Computed values

SbGa$_3$P$_4$ in I$\bar{4}$2m, #121 was studied in PBEsol (remark: doubtful: the cell is unstable against strain in DFT), where its elastic constant C$_{11}$ equals 78.58 GPa, its elastic constant C$_{12}$ equals 59.20 GPa, its elastic constant C$_{13}$ equals 58.28 GPa, its elastic constant C$_{33}$ equals 79.11 GPa and its elastic constant C$_{44}$ equals -105.9 GPa. RuSc in Pm$\bar{3}$m, #221 (at the lattice parameters of TiRu) was studied in PBEsol, where its Debye temperature derived from elastic moduli equals 435.8 K. In the lab, NbH2 (Fm-3m) shows a volume of 7.92 Å³/atom (diffraction). Within r2SCAN, fluorite-type niobium dihydride in Fm$\bar{3}$m, #225 is found to have a V/N of 8 Å^3/atom. Experiment gives BeF2 (P3121) a = 4.739, c = 5.179 Å (trigonal, α-quartz type). Experiment gives BeF2 (amorphous) a density of 1.986 g/cm³ (298 K). α-quartz-type beryllium difluoride was studied in PBEsol, where its c equals 5.195 Å, its calculated density equals 2.313 g/cm³ and its mean distance to the closest neighbouring atom equals 1.552 Å. rock-salt lanthanum monotelluride (-3% equibiaxial strain in (111)) was studied in MACE-MPA-0 (machine-learned potential), where its elastic strain energy equals 9.426 meV per atom and its ⟨σ$_∥$⟩ (tension positive) equals -1.435 GPa. Within optB86b-vdW, W$_3$Ta in Pm$\bar{3}$m, #221 is found to have an electronic DOS in a window of about ±0.2 eV centered on the Fermi energy of 1.396 states/eV per atom and an average band velocity magnitude at E$_F$ of 3.477 10⁵ m/s. AlGaP2 in P-4m2 was studied in PBEsol, where its V/N equals 20 Å^3/atom. In experiments on BN (hexagonal layered, P63/mmc), the smallest direct gap is 6.36 eV (film, 300 K, photocurrent excitation spectroscopy). c-boron nitride (under uniaxial strain of +3.6% in the [001] direction) was studied in GW (G₀W₀@PBE), where its computed minimum direct band gap equals 10.66 eV. In the lab, unstrained HfN (Fm-3m) shows a band gap of 0 eV (a metal, no gap). rock-salt hafnium(III) nitride (under uniaxial strain of +1.6% in the [110] direction) was studied in PBE, where its computed band gap equals 0.0 eV. HgGaO2 in P63/mmc was studied in PBEsol, where its formation enthalpy equals -1.2 eV per atom. InSc$_2$ in P6$_3$/mmc, #194 was studied in RPBE, where its formation enthalpy equals -0.4 eV per atom. Within PBEsol, tetragonal lanthanum carbide (-1% equibiaxial strain in (001)) is found to have an electronic DOS in a window of about ±0.2 eV centered on the Fermi energy of 0.330 states/eV per atom, an average band velocity magnitude at E$_F$ of 7.451 10⁵ m/s, a Drude ħω_p (rms average over x, y and z) of 5.848 eV, an ab-plane unscreened plasma frequency of 5.481 eV, a c-axis Drude plasma frequency of 6.518 eV and a direction-averaged ρλ of 12.03 10⁻¹⁶ Ω m². yttrium nickel borocarbide in I4/mmm, #139 was studied in PBE, where its V/N equals 11 Å^3/atom. Experiment gives LiO (P63/mmc) at ambient pressure a volume of 8.37 Å³/atom (diffraction). hexagonal dilithium peroxide in P6$_3$/mmc, #194 (1.5 GPa) was studied in PBE, where its V/N equals 8 Å^3/atom. ZnMgO$_2$ in P$\bar{4}$m2, #115 (-1% equibiaxial strain in (100)) was studied in PBEsol, where its compression modulus equals 138 GPa. Within r2SCAN, ZrC$_2$ in P6/mmm, #191 (at the lattice parameters of ZrB$_2$) is found to have an electronic DOS in a window of about ±0.2 eV centered on the Fermi energy of 0.307 states/eV per atom and an average band velocity magnitude at E$_F$ of 8.365 10⁵ m/s.